Simulation summary

- AuCu7O4 (space group C2/m, monoclinic): revTPSS effective mass of electrons 1.43 m₀
- CrW2NbC4 (space group Pmm2, orthorhombic): MACE-MPA-0 (machine-learned potential) G_VRH 147.8 GPa, E_VRH 388.7 GPa, ν (Hill average) 0.315, longitudinal sound speed in the polycrystalline material 6.928 km/s, polycrystalline transverse sound velocity 3.602 km/s, elastic Debye temperature θD 553.2 K
- Cd2ZnTe3 (space group I-4m2, tetragonal): DFT (LDA) effective mass of electrons 0.06 m₀
- ordered Ge0.5Si0.5O2 (space group C2, monoclinic), biaxial ε∥ = +0.75%, (001) plane: DFT-PBEsol d_max from Ge to its first coordination shell 1.773 angstrom, out-of-plane strain normal to (001) -0.218 %
- Zn2HfSnO6 (space group R3), -0.5% uniaxial strain along [0001]: SevenNet-l3i5 (machine-learned potential) strain energy Es 0.155 meV atom⁻¹, uniaxial stress (+ tensile, − compressive) -0.830 GPa
- rutile HfO2 (space group P4_2/mnm, tetragonal): SCAN calculated lowest direct bandgap 4.457 eV [experimental value: HfO2 (phase not stated): smallest direct gap = 5.9 eV]
- TiMn2 (space group P63/mmc), -2.4% biaxial strain in the (0001) plane: DFT-r2SCAN volume per atom 14.9 Å³ per atom [experimental value: unstrained TiMn2 (P63/mmc): volume = 13.27 Å³/atom (diffraction)]
- LiAlH4 (space group I4_1/a, tetragonal), +2% uniaxial strain parallel to [001]: GW (G0W0@PBEsol) calculated lowest direct bandgap 5.550 eV
- AgCrO2 (space group C2/m, monoclinic), biaxial ε∥ = -0.75%, (010) plane: SevenNet-l3i5 (machine-learned potential) (remark: doubtful) strain energy Es 1.141 meV atom⁻¹, direction-averaged in-plane stress σip (positive for tension) -1.940 GPa
- Eu4HfAl15 (space group R-3m, rhombohedral): PBE+U volume per atom 20.1 Å³ per atom
- InGa2AlO6 (space group Cm): DFT-r2SCAN hole effective mass mh* harmonically averaged over directions 2.763 m₀
- SnSSe (space group P-3m1, trigonal), biaxial ε∥ = -2.4%, (0001) plane: PBE+D3(BJ) a 3.665 angstrom, length of lattice vector c 12.07 angstrom, density 5.433 g/cm^3, mean nearest-neighbour distance 2.617 angstrom, shortest Se nearest-neighbour distance 2.680 angstrom, d_max from Se to its first coordination shell 2.680 angstrom [experimental value: unstrained SnSSe (CdI2 type (C6), P-3m1): a = 3.723 Å]